Computed values

compound  symmetry  case  functional  atomic volume [A^3/atom]  expt.
WZnSe4  #13  -  GGA-PBEsol  21.9  -
alpha-tungsten carbide  -  +3% uniaxial strain along [11-20]  GGA-PBEsol  10.5  unstrained WC (P-6m2): volume = 10.38 Å³/atom (300 K, diffraction)
Sc2Ba2O5  #55  at 2 GPa  GGA-PBEsol  15.0  -
VZrHf2N4  #47  at 9 GPa  HISS  10.9  -
PN2Cl5  P1  at 1.5 GPa  HSE06+D3  23.7  -
antifluorite Mg2Ge  Fm-3m  -  r²SCAN  21.4  -
AuCuSr4As2  #123  -  HSE  27.4  -
Sn2Fe3  #166  at 6 GPa  GGA-PBEsol  14.7  -